PET-MAD-S 1.6 (machine-learned potential) run on spinel CdIn2O4 in Fd-3m finished: volume = 13.9 Å³/atom [measured: volume 13.75 Å³/atom (diffraction)]
GFN1-xTB (tight binding) run on rutile TiO2 in P42/mnm, +1.2% biaxial strain in the (001) plane finished: calculated band gap = 1.52 eV [measured: unstrained TiO2 (rutile, P42/mnm): band gap 3.02 eV (indirect)]
revPBE run on chromium manganese oxide CrMnO4 in Cmmm (remark: doubtful: it includes the strain energy of another functional's geometry) finished: formation energy = -1.55 eV/atom
DFT (LDA) run on titanium tungsten oxide TiWO5 in Amm2, uniaxially strained by -0.8% along [010] finished: lattice constant a = 3.744 Å, lattice constant b = 3.750 Å, lattice constant c = 12.61 Å, density = 5.848 g/cm³, mean distance to the nearest neighbour = 1.871 Å, shortest distance from W to its first shell of neighbours = 1.807 Å